Simulation summary

In the lab, WO3 (P4/ncc) shows a volume of 13.74 Å³/atom (diffraction). Within PBE, tetragonal tungstia (space group #130) is found to have an atomic volume of 14.2 Å³ per atom. Hf<sub>2</sub>SSe<sub>3</sub> (space group #6) was studied in r²SCAN+D3(BJ), where its atomic volume equals 24.4 Å³ per atom. Experiment gives OZr3 (R-3c) a volume of 17.83 Å³/atom (diffraction). Within r²SCAN, OZr<sub>3</sub> (space group #182) is found to have an atomic volume of 18.0 Å³ per atom. Hf<sub>2</sub>LuZr (space group #187) was studied in PBEsol, where its atomic volume equals 22.9 Å³ per atom. Experimentally, Ru (P63/mmc) has a volume of 13.55 Å³/atom (diffraction). Within SevenNet-l3i5 (machine-learned potential), elemental ruthenium (Ru) (space group #63) is found to have an atomic volume of 13.9 Å³ per atom. SbGaSe2Te (space group Cm) was studied in PBE+D3(BJ), where its atomic volume equals 25.5 Å³ per atom. GeNiSiTi (space group #31) was studied in SevenNet-0 (machine-learned potential), where its atomic volume equals 14.2 Å³ per atom. Within EAM (force field), Fe<sub>2</sub>PdPt (space group #47) is found to have an atomic volume of 13.0 Å³ per atom.